Q: What does DFT-LDA give for hcp cadmium metal (under an applied pressure of 3 GPa)?
A: The density of electronic states g(E) within roughly 0.2 eV on either side of the Fermi level is 0.222 states/eV per atom and the Fermi velocity averaged over the Fermi surface is 13.97 10⁵ m/s.

Q: What does GGA-PBEsol give for MgLa2Ni2 (P4/mbm) (+1% biaxial strain in the (001) plane) (remark: doubtful)?
A: The density of electronic states g(E) within roughly 0.2 eV on either side of the Fermi level is 0.796 states/eV per atom and the strain energy Es is 1.309 meV/atom.

Task: estimate the GGA-PBEsol result for Co2GePd (Fm-3m, cubic).
Answer: density of electronic states g(E) within roughly 0.2 eV on either side of the Fermi level 1.133 states/eV per atom, Fermi velocity averaged over the Fermi surface 2.684 10⁵ m/s, spin polarization ratio near the Fermi energy -57.95 % and largest atomic spin magnetic moment 1.193 Bohr magnetons

Q: What does GGA-PBEsol give for IrSn2 (Fm-3m, cubic)?
A: The density of electronic states g(E) within roughly 0.2 eV on either side of the Fermi level is 0.428 states/eV per atom and the Fermi velocity averaged over the Fermi surface is 7.670 10⁵ m/s.

Task: estimate the GGA-PBEsol result for L10 NiPd (sheared by +3.6% between the [100] and [001] axes).
Answer: density of electronic states g(E) within roughly 0.2 eV on either side of the Fermi level 1.637 states/eV per atom, Fermi velocity averaged over the Fermi surface 2.817 10⁵ m/s, spin polarization ratio near the Fermi energy -72.89 %, largest atomic spin magnetic moment 0.778 Bohr magnetons, strain energy Es 6.256 meV/atom and shear stress σs 4.380 GPa

Q: What does GGA-PBE give for Ge2Si4W3 (Cm, monoclinic) ((001) biaxial strain, ε = +0.75%)?
A: The density of electronic states g(E) within roughly 0.2 eV on either side of the Fermi level is 0.160 states/eV per atom, the strain energy Es is 2.231 meV/atom and the mean biaxial stress (tension positive) is 3.373 GPa.

Q: What does r2SCAN meta-GGA give for C4Hf3Nb3 (P3m1, trigonal) (under an applied pressure of 12 GPa)?
A: The density of electronic states g(E) within roughly 0.2 eV on either side of the Fermi level is 0.521 states/eV per atom.

Q: What does r²SCAN+rVV10 give for CrO6Te (Amm2, orthorhombic) (at the lattice parameters of WCrO6)?
A: The density of electronic states g(E) within roughly 0.2 eV on either side of the Fermi level is 0.126 states/eV per atom.

Task: estimate the GGA-PBEsol result for manganese monoarsenide (P63/mmc, hexagonal).
Answer: density of electronic states g(E) within roughly 0.2 eV on either side of the Fermi level 0.730 states/eV per atom, Fermi velocity averaged over the Fermi surface 3.324 10⁵ m/s, spin polarization ratio near the Fermi energy -16.19 % and largest atomic spin magnetic moment 2.486 Bohr magnetons
Experimentally, it has an ordered moment of 3.4 μB (NiAs type, for Mn).

Task: estimate the TPSS result for BaNb2O6Sr (P4/mmm, tetragonal) (under an applied pressure of 10 GPa).
Answer: density of electronic states g(E) within roughly 0.2 eV on either side of the Fermi level 0.239 states/eV per atom

Q: What does r²SCAN+D4 give for Ga2InN2Sb (Imm2, orthorhombic)?
A: The density of electronic states g(E) within roughly 0.2 eV on either side of the Fermi level is 0.171 states/eV per atom.

Q: What does MS2 give for LiNi3Cu3Sn (Amm2) (-2.4% biaxial strain in the (100) plane)?
A: The density of electronic states g(E) within roughly 0.2 eV on either side of the Fermi level is 0.477 states/eV per atom.

Task: estimate the GGA-PBEsol result for AsIn5Sb4 (R3m, rhombohedral) (at the lattice parameters of Ga5AsSb4) (remark: doubtful).
Answer: density of electronic states g(E) within roughly 0.2 eV on either side of the Fermi level 0.023 states/eV per atom

Task: estimate the PW91 result for Nb3Mo3PtAl (R3).
Answer: density of electronic states g(E) within roughly 0.2 eV on either side of the Fermi level 1.227 states/eV per atom

Q: What does RPBE give for FeMnPd6 (P4/mmm, tetragonal) ((001) biaxial strain, ε = +0.75%)?
A: The density of electronic states g(E) within roughly 0.2 eV on either side of the Fermi level is 0.696 states/eV per atom, the spin polarization ratio near the Fermi energy is -20.54 % and the largest atomic spin magnetic moment is 4.032 Bohr magnetons.

Task: estimate the GGA-PBEsol result for Co2NbNi (P4/mmm, tetragonal) (at the lattice parameters of NbRhCo2).
Answer: density of electronic states g(E) within roughly 0.2 eV on either side of the Fermi level 0.704 states/eV per atom, Fermi velocity averaged over the Fermi surface 2.265 10⁵ m/s, spin polarization ratio near the Fermi energy -65.04 %, largest atomic spin magnetic moment 0.440 Bohr magnetons, direction-averaged Drude plasma frequency 3.543 eV and intraband plasma frequency ωp (E ∥ ab) 3.649 eV

Q: What does RPBE give for Pb2Pd (I4/mcm, tetragonal)?
A: The density of electronic states g(E) within roughly 0.2 eV on either side of the Fermi level is 0.489 states/eV per atom.

Q: What does LAK give for BaZrAl8 (C2/m) (+3.6% uniaxial strain along [010])?
A: The density of electronic states g(E) within roughly 0.2 eV on either side of the Fermi level is 0.341 states/eV per atom.

Task: estimate the GGA-PBE result for HfZr2VN4 (Pmm2) (+2.4% uniaxial strain along [010], other dimensions held).
Answer: density of electronic states g(E) within roughly 0.2 eV on either side of the Fermi level 0.431 states/eV per atom, spin polarization ratio near the Fermi energy 15.47 %, largest atomic spin magnetic moment 1.492 Bohr magnetons, strain energy Es 9.818 meV/atom and uniaxial stress σ (positive in tension) 11.30 GPa

Task: estimate the GGA-PBEsol result for C3GeSi3Sn (P3m1, trigonal) (under uniaxial strain of +1% in the [1-100] direction, other dimensions fixed).
Answer: density of electronic states g(E) within roughly 0.2 eV on either side of the Fermi level 0.161 states/eV per atom

Task: estimate the GGA-PBE result for BH4InS (F-43m, cubic) (at the lattice parameters of InBSF4).
Answer: density of electronic states g(E) within roughly 0.2 eV on either side of the Fermi level 0.264 states/eV per atom

Q: What does PBE+SOC give for CrB-type GeY (Cmcm, orthorhombic)?
A: The density of electronic states g(E) within roughly 0.2 eV on either side of the Fermi level is 0.478 states/eV per atom and the Fermi velocity averaged over the Fermi surface is 4.726 10⁵ m/s.

Q: What does GGA-PBEsol give for SrRuO3 (I4/mcm) (-1.5% biaxial strain in the (001) plane)?
A: The density of electronic states g(E) within roughly 0.2 eV on either side of the Fermi level is 0.551 states/eV per atom, the spin polarization ratio near the Fermi energy is -14.46 %, the largest atomic spin magnetic moment is 1.074 Bohr magnetons, the strain energy Es is 5.610 meV/atom and the mean biaxial stress (tension positive) is -4.614 GPa.
As measured, unstrained SrRuO3 (Pnma) has an ordered moment of 1.4 μB (for Ru, neutron powder diffraction).

Q: What does optB88-vdW give for CrMoN2 (P63/mmc) (+3.6% biaxial strain in the (0001) plane, other dimensions held)?
A: The density of electronic states g(E) within roughly 0.2 eV on either side of the Fermi level is 0.756 states/eV per atom, the strain energy Es is 49.26 meV/atom and the mean biaxial stress (tension positive) is 22.97 GPa.